{"formula": "ordered CsCdI1.5Br1.5", "sg": "R-3m", "xc": "GGA-PBEsol", "remark": "without LO-TO splitting", "top optical phonon [cm-1]": 155}
{"formula": "ordered Sn0.5Ge0.5Se", "sg": "Cmc21", "case": "+1.6% biaxial strain in the (100) plane", "xc": "GLLB-SC", "computed smallest direct gap [eV]": 0.643}
{"formula": "ordered Cd0.5Zn0.5S0.5Se0.5", "sg": "R3m", "xc": "GGA-PBEsol", "lattice constant a [Å]": 4.047, "lattice constant c [Å]": 19.87, "density [g/cm³]": 5.105, "mean distance to the nearest neighbour [Å]": 2.398}
{"formula": "VNbO4", "sg": "I41md", "xc": "PET-OMat-S (machine-learned potential)", "volume [Å³/atom]": 11.6}
{"formula": "alpha-LiH2N", "case": "at 6 GPa", "xc": "GGA-PBEsol", "lattice constant a [Å]": 4.620, "lattice constant c [Å]": 9.858, "density [g/cm³]": 1.450, "mean distance to the nearest neighbour [Å]": 1.273, "shortest distance from N to its first shell of neighbours [Å]": 1.029, "longest distance from N to its first shell of neighbours [Å]": 1.031, "observed": "LiH2N (I-4) at ambient pressure: density = 1.17 g/cm³; LiH2N (tetragonal, I-4) at ambient pressure: a = 5.034, c = 10.256 Å"}
{"formula": "RuCo3Si4", "sg": "R3", "case": "+1.5% biaxial strain in the (0001) plane", "xc": "CHGNet 0.3.0 (machine-learned potential)", "energy relative to the unstrained cell [meV/atom]": 3.594, "mean in-plane stress, positive in tension [GPa]": 3.191}
{"formula": "MgZnO2", "sg": "R-3m", "case": "-1% uniaxial strain along [0001]", "xc": "PBEsol+D3(BJ)", "volume [Å³/atom]": 9.3}
{"formula": "B2 iron rhodium", "sg": "Pm-3m", "xc": "GGA-PBE", "lattice constant a [Å]": 3.006, "density [g/cm³]": 9.704, "mean distance to the nearest neighbour [Å]": 2.603, "observed": "a = 2.983 Å (CsCl type)"}
{"formula": "MgZn2", "sg": "C2/c", "xc": "GGA-PBEsol", "remark": "doubtful", "energy relative to the P63/mmc structure [meV/atom]": 113.3}
{"formula": "CuAu-type In0.5Ga0.5As", "xc": "GGA-PBEsol", "volume [Å³/atom]": 25.4}
{"formula": "Pb6S5Se", "sg": "C2/m", "case": "+3% biaxial strain in the (001) plane, other dimensions held", "xc": "GGA-PBEsol", "energy relative to the unstrained cell [meV/atom]": 18.58, "mean in-plane stress, positive in tension [GPa]": 3.567}
{"formula": "trigonal Se", "sg": "P3121", "xc": "PBEsol+SOC", "computed smallest direct gap [eV]": 0.972, "observed": "smallest direct gap = 1.95 eV (at an unstated temperature)"}
{"formula": "D022 VPd3", "sg": "I4/mmm", "case": "-1.2% biaxial strain in the (001) plane", "xc": "GGA-PBEsol", "strain normal to the (001) plane [%]": 1.453}
{"formula": "Cd3In2SiO8", "sg": "Cm", "xc": "GGA-PBE", "volume [Å³/atom]": 13.7}
{"formula": "In2Ga2Al3As7", "sg": "I-4m2", "case": "on the lattice of In2Ga2Al3P7", "xc": "GGA-PBEsol", "mean distance to the nearest neighbour [Å]": 2.393, "mean distance from the As site to its 4 nearest neighbours [Å]": 2.415}
{"formula": "Cr2OSeI2", "sg": "Pmm2", "xc": "rev-vdW-DF2", "volume [Å³/atom]": 23.7}
{"formula": "RbCo2F6", "sg": "Imma", "xc": "PBE+U", "volume [Å³/atom]": 15.6}
{"formula": "TaNbO4", "sg": "Cmmm", "case": "at 2.5 GPa", "xc": "GGA-PBE", "volume [Å³/atom]": 11.9}
{"formula": "Cu7Zn", "sg": "P2/m", "xc": "GGA-PBEsol", "shortest distance from Zn to its first shell of neighbours [Å]": 2.538, "longest distance from Zn to its first shell of neighbours [Å]": 2.559}
{"formula": "PtTe", "sg": "P63/mmc", "xc": "GGA-PBE", "computed band gap [eV]": 0.00, "observed": "PtTe (orthorhombic): band gap = 0 eV (a metal, no gap)"}
{"formula": "MgZn2Te3", "sg": "P3m1", "xc": "GGA-PBEsol", "density [g/cm³]": 5.012, "mean distance to the nearest neighbour [Å]": 2.653, "lattice constant a [Å]": 4.366, "lattice constant c [Å]": 10.80, "mean distance from the Te site to its 4 nearest neighbours [Å]": 2.683}
{"formula": "KNaNiF4", "sg": "I4mm", "xc": "GGA-PBEsol", "volume [Å³/atom]": 13.8}
{"formula": "FeCoPtNi5", "sg": "P4/mmm", "xc": "EAM (force field)", "remark": "without LO-TO splitting", "top optical phonon [cm-1]": 308}
{"formula": "cubic BaZrO3", "sg": "Pm-3m", "case": "at 3 GPa", "xc": "PET-OMat-S (machine-learned potential)", "volume [Å³/atom]": 14.9, "observed": "BaZrO3 (Pm-3m) at ambient pressure: volume = 14.73 Å³/atom (diffraction)"}